According to GFN1-xTB (tight binding), zinc-blende GeC in F-43m has an atomic volume of 12 Å^3/atom.
According to PBE, CoAgAl5 in Cm has an electronic density of states near the Fermi level (within about 0.2 eV) of 0.442 states/eV per atom.
At the PBE+D3(BJ) level, trigonal WSSe in P3m1 shows an a of 3.215 angstrom, a unit-cell parameter c of 24.92 angstrom, a ρ of 8.780 g/cm³ and an average distance from each atom to its closest neighbor of 2.462 angstrom.
At the r2SCAN level, orthorhombic SrAg₂ in Imma ((001) in-plane biaxial strain of +1%) shows an electronic density of states near the Fermi level (within about 0.2 eV) of 0.358 states/eV per atom.
At the GFN1-xTB (tight binding) level, monoclinic Ga₅AlAs₆ in Cm ((001) in-plane biaxial strain of +1%) shows an energy difference ΔE with respect to the unstrained lattice of 1.375 meV per atom and an average in-plane normal stress (+ tensile, − compressive) of 0.935 GPa.
Measurements on TiO2 (P42/mnm) find a volume of 10.39 Å³/atom (diffraction). According to r2SCAN, TiO2 in P42/nmc has an atomic volume of 10 Å^3/atom.
According to PBE, monoclinic Ga₇P₄Sb₃ in Cm ((001) in-plane biaxial strain of -1.5%) has a calculated min. direct gap of 0.149 eV.
At the MS2 level, Al2Zr2O7 in C2/m shows a calculated band gap of 3.9 eV.
According to r2SCAN, rocksalt zirconium nitride (+2.4% (001) biaxial strain, out-of-plane dimension fixed) has a lowest optical phonon frequency at Γ (imaginary shown as negative) of 423.0 1/cm.
At the PET-OMat-S (machine-learned potential) level, orthorhombic VWN₂ in Pmm2 shows a K0 of 355 GPa.
According to SevenNet-l3i5 (machine-learned potential), tetragonal Sr₂RuPbO₆ in P4/mmm (remark: without LO-TO splitting) has a highest phonon wavenumber at q = 0 (without LO–TO splitting) of 674 1/cm.
According to r2SCAN, rhombohedral ordered Sc₀.₅Ga₀.₅N in R-3m has an atomic volume of 10 Å^3/atom.